C14H12Cl2OS (P1) / r2SCAN+rVV10 / hole effective mass along a direction 26° from [1−10]: 10 m_0 / hole effective mass at 14° from the b axis: 14 m_0 / mh* (12° from c*): 29 m_0
Ag2 F6 Ga1 Na1 (P21/c) / DFT (r2SCAN) / hole eff. mass (9° from a): 13 m_0 / mh* (9° from c*): 32 m_0 / hole effective mass along [010]: 49 m_0
F6 Mn1 Sr1 (R-3m) / r2SCAN+U / basal-plane hole effective mass: 3.3 m_0 / c-axis hole mass mh,c: 12 m_0
CuCm4O7 (C2/m) / DFT (r2SCAN) / hole effective mass along [010]: 1.5 m_0 / mh* (14° from c*): 12 m_0 / hole eff. mass (14° from a): 16 m_0
Ag1 Cu1 F3 (P21/c) / DFT (r2SCAN) / hole effective mass along [10−1]: 4.5 m_0 / hole effective mass along [101]: 10 m_0 / hole effective mass along [010]: 23 m_0
C1 F3 I1 (Cmce) / r2SCAN+rVV10 / hole effective mass along a: 0.89 m_0 / hole effective mass along [010]: 3.2 m_0
K2Mo2O5(SeO3)2 (Pnma) / DFT (r2SCAN) / hole effective mass along [010]: 5.3 m_0 / hole effective mass along a: 6.0 m_0 / c-axis hole mass mh,c: 7.0 m_0
As4 Pa1 Sc1 Sr2 (P2/m) / r2SCAN+rVV10 / hole effective mass along a direction 7° from [101]: 0.27 m_0 / hole effective mass along [010]: 0.68 m_0 / hole effective mass along a direction 4° from [10−1]: 5.9 m_0
Bi2 Se3 (P21/m) / r2SCAN+rVV10 / hole effective mass along [010]: 0.63 m_0 / hole effective mass along a: 0.80 m_0 / hole effective mass mh* normal to the (001) plane: 5.1 m_0 [experiment: Bi2 Se3 (R-3m): hole mass = 0.24 m_e (in the basal plane, magneto-transport)]
C6H5N2O6Rb (P21/c) / r2SCAN+rVV10 / effective mass of holes at 2° to the c-axis: 14 m_0 / hole effective mass along [010]: 48 m_0
Cs4 F10 Pb3 (I4/mmm) / DFT (r2SCAN) / basal-plane hole effective mass: 0.40 m_0
K2IF5 (P-1) / DFT (r2SCAN) / hole eff. mass (17° from a): 3.9 m_0 / hole effective mass along a direction 2° from [111]: 5.0 m_0
At2 Ca1 H2 (C2/m) / r2SCAN+rVV10 / hole effective mass along [010]: 0.81 m_0 / hole effective mass along a: 0.81 m_0
Ca2 K3 O6 Tc1 (C2/m) / DFT (r2SCAN) / hole effective mass along a: 2.7 m_0 / hole effective mass along [010]: 31 m_0
NaCu2NbS4 (Ama2) / DFT (r2SCAN) / hole effective mass along a: 0.85 m_0 / c-axis hole mass mh,c: 4.3 m_0 / hole effective mass along [010]: 8.2 m_0
Ra2 S4 V1 (P21/m) / r2SCAN+rVV10 / mh* (18° from c*): 16 m_0 / hole effective mass along [010]: 20 m_0 / hole eff. mass (18° from a): 27 m_0
Zn3In2O6 (P1) / DFT (r2SCAN) / hole eff. mass (21° from a): 1.5 m_0 / hole effective mass along a direction 20° from [110]: 1.6 m_0 / hole effective mass mh* normal to the (001) plane: 12 m_0
C12H9BrClN3O4 (P-1) / r2SCAN+rVV10 / hole eff. mass (9° from a): 31 m_0
In1 Na2 O4 Sc1 (P2/m) / DFT (r2SCAN) / hole effective mass along [010]: 0.76 m_0 / hole effective mass along a: 3.7 m_0 / hole effective mass mh* normal to the (001) plane: 18 m_0
Ca5Ta4O15 (P-3m1) / DFT (r2SCAN) / basal-plane hole effective mass: 1.7 m_0 / c-axis hole mass mh,c: 7.6 m_0
K2HoYTe4 (P2/m) / r2SCAN+rVV10 / hole effective mass along a: 0.37 m_0 / hole effective mass along [010]: 0.37 m_0 / hole effective mass mh* normal to the (001) plane: 2.3 m_0
Gd2 O7 Ti2 (C2/m) / DFT (r2SCAN) / effective hole mass along a direction tilted 33° from the normal to the b–c plane: 1.3 m_0 / hole effective mass along [010]: 3.9 m_0 / effective mass of holes at 33° to the c-axis: 5.1 m_0
Cu2 La1 O4 (C2/c) / DFT (r2SCAN) / hole effective mass along [010]: 2.5 m_0 / hole effective mass along a*: 5.7 m_0 / c-axis hole mass mh,c: 11 m_0
C10H12O3 (P21) / r2SCAN+rVV10 / hole effective mass along [010]: 4.5 m_0 / hole effective mass along a direction 20° from [10−1]: 34 m_0